First-principles data

At the MACE-MPA-0 (machine-learned potential) level, a neutral Nb vacancy (Vac$_{Nb}$) in VNbS$_{4}$ (space group P$\bar{6}$m2) (relative to the pure elements, supercell of 24 atoms) (remark: doubtful: it includes the strain energy of another functional's geometry) shows a formation enthalpy of 5.34 eV.

At the r2SCAN meta-GGA level, a neutral Al-on-Hf antisite in HfZr2AlC4 (space group Pmmm) (32-atom cell, from the pure elements) shows a formation enthalpy of 4.05 eV.

At the non-SCC DFTB+LJ (tight binding) level, a two-dimensional (2D) nanosheet of r-BN (space group R3m) (3 layers thick) shows a hole effective mass (harmonic mean over directions) of 0.656 m₀.

According to r2SCAN meta-GGA, Sb-site Mo (Mo$_{Sb}$) in BSbO$_{4}$ (space group I4$_{1}$/amd) (doped with 25% molybdenum) (remark: doubtful) has a theoretical E$_{gap}$ (HOMO-LUMO) of 0.485 eV.

At the r2SCAN meta-GGA level, CuInW2O8 (space group C2/c) shows a lattice parameter a of 9.591 Å, a lattice constant b of 11.67 Å, a c lattice constant of 4.992 Å, a ρ of 8.019 g/cm^3, a mean nearest-neighbor separation of 1.898 Å and a conventional unit cell angle β of 91.50 degrees. As measured, it has a = 9.658, b = 11.65, c = 4.986 Å (X-ray diffraction, on the paper's own axes).

At the DFT (PBEsol) level, N-site C (C$_{N}$) (next to 1 In, 4 Sc and 1 Y) in Y$_{2}$Sc$_{2}$InN$_{5}$ (space group I4/mmm) (doped with 4% carbon) (remark: doubtful: the moment doesn't fit the electron count, so bands are partly filled on this k-mesh) shows a net spin magnetic moment per cell of 0.557 μB and a largest local spin magnetic moment μ$_{spin}$ of 0.094 μB.

At the DFT (PBEsol) level, the (001) surface of CrB-type VB (space group Cmcm) (10.4 Å film) shows a work function of 4.04 eV.

According to DFT (PBE), the hcp Sr(10$\bar{1}$0) surface (space group P6$_{3}$/mmc) (3.6 Å thick film) has an average DOS within approximately ±0.2 eV of the Fermi level of 1.604 states/eV per atom.

According to PET-OMat-S+D3(BJ) (machine-learned potential), a neutral Se antisite on the Te site (Se$_{Te}$) in Al$_{2}$TeSe (space group R3m) (relative to the pure elements, supercell of 52 atoms) has a formation enthalpy of -0.87 eV.

At the r2SCAN meta-GGA level, the Hf$_{2}$Pd(110) surface (space group I4/mmm) (11.5 Å thick film) shows an average DOS within approximately ±0.2 eV of the Fermi level of 0.693 states/eV per atom.

At the PBE+D3(BJ) level, a sheet of In2SeS (space group P-3m1) (2 layers) shows a hole effective mass (harmonic mean over directions) of 2.284 m₀.

At the vdW-DF level, a sheet of VSe2 (space group P-3m1) (2 layers) shows an average DOS within approximately ±0.2 eV of the Fermi level of 0.982 states/eV per atom.

At the DFT (PBE) level, CdAlInTe4 (space group I-4) shows a K$_{0}$ of 23 GPa.

According to PW91, Cs2PdHgI6 (space group I4/mmm) has an E$_{f}$ of -1.07 eV/atom.

At the DFT (PBEsol) level, LiLa2TaO6 (space group P21/c) shows a static dielectric constant ε$_{0}$ of 30.1.

According to DFT (PBE), Ti$_{2}$WVO$_{8}$ (space group Cm) has an average DOS within approximately ±0.4 eV of the Fermi level of 0.364 states/eV per atom, a spin polarization near the Fermi level of 48.99 % and a largest local spin magnetic moment μ$_{spin}$ of 1.978 μB.